First-principles data

1. rhombohedral ZnSiN2 (No. 166): DFT (PBEsol) lattice parameter along the a axis 2.818 Å, c lattice constant 14.88 Å, ρ 5.912 g/cm3, mean nearest-neighbour distance 1.984 Å, shortest center-to-vertex distance in the Si coordination polyhedron 1.915 Å, distance from silicon to the furthest atom in its first coordination sphere 1.915 Å
2. trigonal TaTiC (No. 156): DFT (PBEsol) volume 13.1 Å3/atom
3. HfSiC2 (P-4m2), +1.5% biaxial strain in the (001) plane: LDA (VWN) calculated band gap 0.00 eV
4. rutile SnO2: MACE-MPA-0+D3(BJ) (machine-learned potential) (remark: without LO-TO splitting) highest-frequency Γ mode without LO–TO splitting 726 cm-1 [measured: highest zone-centre phonon 779.5 cm⁻¹ (rutile, powder, 80 K, Raman spectroscopy)]